DFT results

Task: estimate the SOGGA11 result for Ta3W2Ru (P4/mmm).
Answer: average volume per atom 16.8 Å3/atom

Q: What does r2SCAN meta-GGA give for Ca2Au2PBi (No. 156) (under 4 GPa pressure)?
A: The average volume per atom is 22.1 Å3/atom.

Task: estimate the DFT (PBEsol) result for V5Ni (No. 65) (under 4.5 GPa pressure).
Answer: average volume per atom 12.2 Å3/atom

Q: What does PET-OMat-S (machine-learned potential) give for LiTaPtZn (No. 216)?
A: The average volume per atom is 14.7 Å3/atom.

Q: What does HSE06 hybrid DFT give for Fe3GaZn2 (No. 191) (remark: not the ground state)?
A: The average volume per atom is 16.4 Å3/atom.

Q: What does HSE06 hybrid DFT give for CdPt2In (No. 25)?
A: The average volume per atom is 17.4 Å3/atom.

Task: estimate the r²SCAN+D3(BJ) result for SrCd3Ga (No. 107).
Answer: average volume per atom 24.5 Å3/atom

Task: estimate the r²SCAN+SOC result for Zn3Cu (No. 139).
Answer: average volume per atom 13.1 Å3/atom

Q: What does DFT (PBEsol) give for AuCuInGaTe4 (I-4)?
A: The average volume per atom is 29.5 Å3/atom.

Task: estimate the PET-OMat-S (machine-learned potential) result for Ta2PtPd (Cmmm).
Answer: average volume per atom 16.4 Å3/atom

As measured, unstrained KNbO3 (P4mm) has a volume of 12.98 Å³/atom (diffraction).
Task: estimate the r2SCAN meta-GGA result for KNbO3 (No. 99) (uniaxial strain ε = -1.5% along [001]).
Answer: average volume per atom 12.9 Å3/atom

Q: What does r²SCAN+D3(BJ)-ATM give for ZrIn3 (No. 139)?
A: The average volume per atom is 22.1 Å3/atom.

Q: What does DFT (PBEsol) give for AlB2N2P (No. 119)?
A: The average volume per atom is 9.3 Å3/atom.

Task: estimate the DFT (PBEsol) result for pyrochlore Lu2V2O7 (No. 227) (uniaxial strain ε = +2.4% along [110]).
Answer: average volume per atom 11.0 Å3/atom

Task: estimate the r²SCAN+SOC result for ZrRuGa (P-62m).
Answer: average volume per atom 16.5 Å3/atom

Q: What does AM05 give for CsBrF2 (R-3m) (-0.75% biaxial strain in the (0001) plane)?
A: The average volume per atom is 24.7 Å3/atom.

Task: estimate the r2SCAN meta-GGA result for kesterite Cu2CdGeSe4 (No. 82).
Answer: average volume per atom 23.2 Å3/atom

Task: estimate the PET-MAD-S 1.6 (machine-learned potential) result for HfZrTa2Ge2 (I4mm).
Answer: average volume per atom 18.4 Å3/atom

Task: estimate the r2SCAN meta-GGA result for InGa5P5Sb (No. 156) (biaxial ε∥ = +1.2%, (0001) plane).
Answer: average volume per atom 22.9 Å3/atom

Task: estimate the HSE06 hybrid DFT result for InB5P6 (No. 146).
Answer: average volume per atom 13.5 Å3/atom

Q: What does DFT (PBEsol) give for Mg5HgO6 (No. 123)?
A: The average volume per atom is 10.6 Å3/atom.

Task: estimate the r2SCAN meta-GGA result for Mg2GeSiP4 (No. 82).
Answer: average volume per atom 21.4 Å3/atom

Task: estimate the HSE06 hybrid DFT result for CoPd5 (No. 189).
Answer: average volume per atom 14.6 Å3/atom

Task: estimate the r2SCAN meta-GGA result for Al4AsBi3 (No. 215).
Answer: average volume per atom 29.6 Å3/atom

Task: estimate the r²SCAN+D4 result for Cu2GaBS4 (No. 82).
Answer: average volume per atom 16.1 Å3/atom

Q: What does MACE-MPA-0 (machine-learned potential) give for Sr2NiCu (R3m)?
A: The average volume per atom is 30.6 Å3/atom.

Q: What does DFT (PBEsol) give for ScNi2Al (No. 123)?
A: The average volume per atom is 13.5 Å3/atom.

Task: estimate the HSE06 hybrid DFT result for Co2In3 (P-3m1) (remark: doubtful).
Answer: average volume per atom 20.0 Å3/atom

Task: estimate the r²SCAN+rVV10 result for Be2SnSiAs4 (No. 82).
Answer: average volume per atom 20.4 Å3/atom

Task: estimate the r2SCAN meta-GGA result for Zr4Si4SeS3 (No. 107).
Answer: average volume per atom 17.5 Å3/atom

Q: What does MACE-MPA-0 (machine-learned potential) give for Ga3Sb3Te4Se2 (P-1)?
A: The average volume per atom is 28.8 Å3/atom.

Q: What does r2SCAN meta-GGA give for AlGa3SiO8 (No. 8)?
A: The average volume per atom is 10.2 Å3/atom.